Calculated properties

| Compound | Symmetry | System | Functional | Remark | Result | measured |
|---|---|---|---|---|---|---|
| hexagonal Ga3Ge | #194 | - | PBEsol | - | mean density of states in a window of roughly ±0.2 eV centred on E_F 0.474 states/eV per atom | - |
| tetragonal In2LuSi | #123 | - | PBEsol | doubtful | mean density of states in a window of roughly ±0.2 eV centred on E_F 0.374 states/eV per atom | - |
| Ta3NbC4 | Pmm2 | +1% uniaxial strain along [001] | PBEsol | - | mean density of states in a window of roughly ±0.2 eV centred on E_F 0.858 states/eV per atom | - |
| ScTiO3 | R-3c | - | r2SCAN | - | mean density of states in a window of roughly ±0.2 eV centred on E_F 0.247 states/eV per atom; spin polarization near the Fermi level 98.62 %; largest single-site spin moment (m_max) 0.781 μ_B | - |
| monoclinic Ta6O | #12 | (001) biaxial strain, ε = -3% | PBEsol | - | mean density of states in a window of roughly ±0.2 eV centred on E_F 0.516 states/eV per atom; energy relative to the unstrained structure 33.12 meV per atom; half-trace of the in-plane stress tensor (compression negative) -11.49 GPa | - |
| orthorhombic Al3Zr3Lu2 | #38 | - | PBE | - | mean density of states in a window of roughly ±0.2 eV centred on E_F 0.816 states/eV per atom | - |
| cubic BiAlFe6N2 | #225 | - | PBEsol | - | mean density of states in a window of roughly ±0.2 eV centred on E_F 1.008 states/eV per atom; spin polarization near the Fermi level -46.80 %; largest single-site spin moment (m_max) 1.659 μ_B | - |
| tetragonal SnGaFe6 | #123 | at 10 GPa | PBEsol | - | mean density of states in a window of roughly ±0.2 eV centred on E_F 0.552 states/eV per atom; spin polarization near the Fermi level -58.89 %; largest single-site spin moment (m_max) 2.277 μ_B | - |
| Cu3Ag3Sn2 | P4mm | at 10 GPa | LDA | - | mean density of states in a window of roughly ±0.2 eV centred on E_F 0.285 states/eV per atom | - |
| L10 NiPt | P4/mmm | - | revPBE | - | mean density of states in a window of roughly ±0.2 eV centred on E_F 1.411 states/eV per atom; average v_F 3.396 10⁵ m/s; spin polarization near the Fermi level -49.13 %; largest single-site spin moment (m_max) 0.722 μ_B | Ni0.5Pt0.5 (alloy, Fm-3m): ordered moment = 0.28 μB (for Ni, magnetic diffuse neutron scattering) |
| orthorhombic ordered Nb0.5Ta0.5 | #65 | - | PBEsol | - | mean density of states in a window of roughly ±0.2 eV centred on E_F 1.380 states/eV per atom; average v_F 5.381 10⁵ m/s | - |
| cubic NiFeTa6 | #200 | - | r2SCAN | - | mean density of states in a window of roughly ±0.2 eV centred on E_F 0.632 states/eV per atom | - |
| cubic ordered Nb0.75Ta0.25N | #221 | cell parameters taken from Nb3VN4 | WC | doubtful | mean density of states in a window of roughly ±0.2 eV centred on E_F 0.398 states/eV per atom | - |
| PtPdGeSi | P21/m | - | r2SCAN | - | mean density of states in a window of roughly ±0.2 eV centred on E_F 0.263 states/eV per atom | - |
| hexagonal zinc tin nitride (ZnSnN2) | #187 | cell parameters taken from ZnGeN2 | LDA | - | mean density of states in a window of roughly ±0.2 eV centred on E_F 0.246 states/eV per atom | - |
| rhombohedral Ge2Pb3C3Sn2 | #160 | - | r2SCAN | - | mean density of states in a window of roughly ±0.2 eV centred on E_F 0.191 states/eV per atom | - |
| β-divanadium hydride | #12 | (001) biaxial strain, ε = +3% | r2SCAN | - | mean density of states in a window of roughly ±0.2 eV centred on E_F 0.655 states/eV per atom; average v_F 3.615 10⁵ m/s | - |
| Cd3PBi | Pmm2 | - | PBE | - | mean density of states in a window of roughly ±0.2 eV centred on E_F 0.237 states/eV per atom | - |
| hexagonal TaSiC2 | #186 | - | PBE | - | mean density of states in a window of roughly ±0.2 eV centred on E_F 0.345 states/eV per atom | - |
| orthorhombic NiCoGeSi | #31 | (001) biaxial strain, ε = -1.2% | LDA | - | mean density of states in a window of roughly ±0.2 eV centred on E_F 0.355 states/eV per atom; energy relative to the unstrained structure 3.591 meV per atom; half-trace of the in-plane stress tensor (compression negative) -4.005 GPa | - |
| hexagonal titanium nitride (TiN) | #194 | cell parameters taken from ZrN | revTPSS | - | mean density of states in a window of roughly ±0.2 eV centred on E_F 0.474 states/eV per atom | - |
| HgGaSSe | - | sheet, +2% biaxial strain in its plane | PBEsol | - | mean density of states in a window of roughly ±0.2 eV centred on E_F 0.460 states/eV per atom | - |
| rhombohedral NbSSe | #160 | cell parameters taken from ReSSe | rev-vdW-DF2 | - | mean density of states in a window of roughly ±0.2 eV centred on E_F 1.065 states/eV per atom; average v_F 1.921 10⁵ m/s | - |
| monoclinic ordered Hf1.5Zr1.5N2 | #12 | -1.5% uniaxial deformation along [001] | PBE | - | mean density of states in a window of roughly ±0.2 eV centred on E_F 0.414 states/eV per atom; energy relative to the unstrained structure 3.240 meV per atom; uniaxial stress (tension positive) -4.654 GPa | - |
| monoclinic ordered W0.5Mo0.5Si2 | #12 | +1.5% shear deformation between [001] and [010] | PW91 | - | mean density of states in a window of roughly ±0.2 eV centred on E_F 0.081 states/eV per atom | - |
| ZrWTe8 | P422 | -1% biaxial strain in the (110) plane | PBEsol | - | mean density of states in a window of roughly ±0.2 eV centred on E_F 0.281 states/eV per atom; energy relative to the unstrained structure 1.679 meV per atom; half-trace of the in-plane stress tensor (compression negative) -0.899 GPa | - |
| Co3Au3Sn2 | R3m | - | LAK | - | mean density of states in a window of roughly ±0.2 eV centred on E_F 0.443 states/eV per atom; spin polarization near the Fermi level -28.83 %; largest single-site spin moment (m_max) 2.141 μ_B | - |
| tetragonal NbMoN2 | #141 | - | LDA | - | mean density of states in a window of roughly ±0.2 eV centred on E_F 0.595 states/eV per atom | - |
| cubic Pt2Ba | #227 | - | PBEsol | - | mean density of states in a window of roughly ±0.2 eV centred on E_F 0.545 states/eV per atom; modulus of rigidity (Hill average) 49.39 GPa; VRH Young's modulus 130.9 GPa; elastic constant C11 181.0 GPa; elastic constant C12 96.93 GPa; elastic constant C44 55.01 GPa | - |
| orthorhombic CoFe7 | #65 | +1.2% shear deformation between [010] and [001] | PBE | - | mean density of states in a window of roughly ±0.2 eV centred on E_F 0.853 states/eV per atom; spin polarization near the Fermi level 17.73 %; largest single-site spin moment (m_max) 2.563 μ_B; energy relative to the unstrained structure 0.254 meV per atom; τ 0.649 GPa | - |
| C15 V2Ta | #227 | - | rVV10 | - | mean density of states in a window of roughly ±0.2 eV centred on E_F 1.319 states/eV per atom | - |
| tetragonal Pb3Ag | #139 | - | r2SCAN | - | mean density of states in a window of roughly ±0.2 eV centred on E_F 0.399 states/eV per atom; average v_F 10.60 10⁵ m/s | - |